Calculated properties

* Cd3Zn3Hg6Se4Te8 (No. 5): PET-MAD-S 1.6 (machine-learned potential) transverse sound velocity v_t of the polycrystalline aggregate 1.509 km s⁻¹, Θ_D (elastic) 160.0 K
* In3Ga2AlP4Sb2 (Cm): r²SCAN theoretical density 4.701 g/cm^3, mean nearest-neighbour (NN) spacing 2.477 Å, cell length a 21.78 Å, lattice parameter b 4.168 Å, cell parameter along the c axis 7.246 Å, conventional-cell β 109.4 °
* Zr3N2 (No. 160), neutral N vacancy (site 1 of 2), 35-site supercell, μ_N at the N-rich limit: HSE06 (remark: doubtful: it includes the strain energy of another functional's geometry) formation enthalpy 3.1 eV
* Ga2Zn2Au7(010) surface (No. 44), slab thickness = 6.2 Å: PBEsol (remark: doubtful: the k-mesh, or the interpolation on it, may be too coarse) work function 4.6 eV
* ReCs2FBr5 (No. 107), neutral Cs vacancy, 36-atom supercell: r²SCAN (remark: not the ground state) net spin magnetic moment per cell 11 μ_B, largest atomic spin magnetic moment 1.483 μ_B
* Mn2Fe2PdNi3 (P4/mmm), (110) surface, 5.6 Å film: PBEsol electronic DOS in a window of about ±0.2 eV centered on the Fermi energy 0.874 states/eV per atom, spin polarization around the Fermi energy -41.80 %, largest atomic spin magnetic moment 3.806 μ_B
* FeTaTi2 (No. 123): r²SCAN cell length a 2.971 Å, cell parameter along the c axis 6.863 Å, theoretical density 9.117 g/cm^3, mean nearest-neighbour (NN) spacing 2.638 Å, smallest interatomic separation 2.555 Å
* SrCoO6At (P312), neutral H interstitial, 27-atom cell: DD-RSH-CAM calculated widest DOS gap near the Fermi level E_F 2.426 eV, calculated electronic gap between occupied and empty levels 2.426 eV, net spin magnetic moment per cell 1 μ_B
* Sn4GeS4Se (No. 8): PBEsol cell length a 6.968 Å, lattice parameter b 4.036 Å, cell parameter along the c axis 16.75 Å
* La2Pt4CuSi3 (C222), neutral La vacancy, 40-atom cell: vdW-DF3-opt1 electronic DOS in a window of about ±0.4 eV centered on the Fermi energy 0.556 states/eV per atom
* NbTaBa2O6 (No. 225): HSEsol electronic DOS in a window of about ±0.4 eV centered on the Fermi energy 0.228 states/eV per atom
* 3R β-CuCNS (R3m), Ga substituting for C, 1 in 8: r²SCAN average distance from the dopant site to its nearest neighbor 1.767 Å, relative change in volume per atom 3.279 %
* Y3IrAg2 (P-3m1), (10-10) surface, 17.1 Å film: vdW-DF3-opt2 electronic DOS in a window of about ±0.2 eV centered on the Fermi energy 0.744 states/eV per atom
* chalcopyrite AlAgS2, Pt at the Ag position, 1/8 substitution: HSE06 (remark: doubtful) calculated widest DOS gap near the Fermi level E_F 1.484 eV; vs lab value: undoped AlAgS2 (I-42d): band gap = 3.13 eV (single crystal, room-temperature gap)
* Ga2Pd9Ta (No. 123), neutral Pd-on-Ga antisite defect, 48-atom supercell: r²SCAN mean radial shift ⟨Δr⟩ of the defect's first neighbours (negative if inward) 0.032 Å, maximum atomic displacement in the host lattice 0.053 Å
* IrRu (No. 164): WC (remark: doubtful: it includes the strain energy of another functional's geometry) heat of formation 0.0 eV atom⁻¹
* SrCaGe (P4/nmm), (100) surface, 12.2 Å film: GW (G0W0 from r²SCAN) calculated direct band gap 0.718 eV
* Ni3Ge2(10-11) surface (No. 166), slab thickness = 8.3 Å: LDA work function 4.6 eV
* Ni3Pt3Fe7Mn (No. 99), Zn at the Fe position (site 6 of 7), 7.14% Zn-doped: PBEsol cell length a 2.635 Å, cell parameter along the c axis 24.68 Å, average distance from the dopant site to its 12 nearest neighbors 2.662 Å, relative change in volume per atom 0.649 %
* Zn2LaSrSi2(11-20) surface (No. 164), slab thickness = 8.4 Å: WC electronic DOS in a window of about ±0.2 eV centered on the Fermi energy 0.503 states/eV per atom
* AlInSe2(001) surface (No. 15), slab thickness = 22.1 Å: LDA conduction band minimum below the vacuum level 4.4 eV
* α-Mg2C3, Pb at the Mg position, 1/16 substitution: r²SCAN energy of substitution 3.6 eV
* GdCsTe4(100) surface (No. 125), slab thickness = 13.5 Å: PBEsol mean nearest-neighbour (NN) spacing 3.027 Å, z_max − z_min of the slab's atomic positions 12.05 Å, smallest interatomic separation 2.798 Å
* Hf4Te5S3 (Cm): HSE06+D3(BJ) (remark: doubtful: it includes the strain energy of another functional's geometry) heat of formation -1.3 eV atom⁻¹
* Ga4Al2SeS5 (No. 8): rMS-RPBEl (remark: doubtful) electron effective mass m* 0.54 m_0
* Mo3Ta4 (No. 12): EAM (force field) lowest Γ-point phonon frequency excluding acoustic modes (imaginary reported as negative) 86.08 cm⁻¹
* Ru2Sr3LiO9 (No. 147), Ca at the Sr position (site 1 of 2), 1/9 substitution: HSE06 (remark: doubtful: it includes the strain energy of another functional's geometry) energy of substitution 0.4 eV
* Cu2NiLa (No. 160): HSE06 (remark: doubtful: it includes the strain energy of another functional's geometry) heat of formation -0.2 eV atom⁻¹
* MnCoLa2O6(010) surface (No. 14), slab thickness = 10.8 Å: HSE06 mean nearest-neighbour (NN) spacing 1.986 Å, z_max − z_min of the slab's atomic positions 10.25 Å, smallest interatomic separation 1.790 Å
* AlBP2 (No. 31): HSE06 calculated band gap 1.2 eV
* BiInMg14 (No. 187), Ag at the Mg position (next to 1 Bi, 1 In and 10 Mg), 1/42 substitution: HSE06 (remark: doubtful) electronic DOS in a window of about ±0.4 eV centered on the Fermi energy 0.348 states/eV per atom
* Au4PdIr3La8 (No. 166), neutral Ir vacancy, 32-atom supercell: r²SCAN electronic DOS in a window of about ±0.4 eV centered on the Fermi energy 0.644 states/eV per atom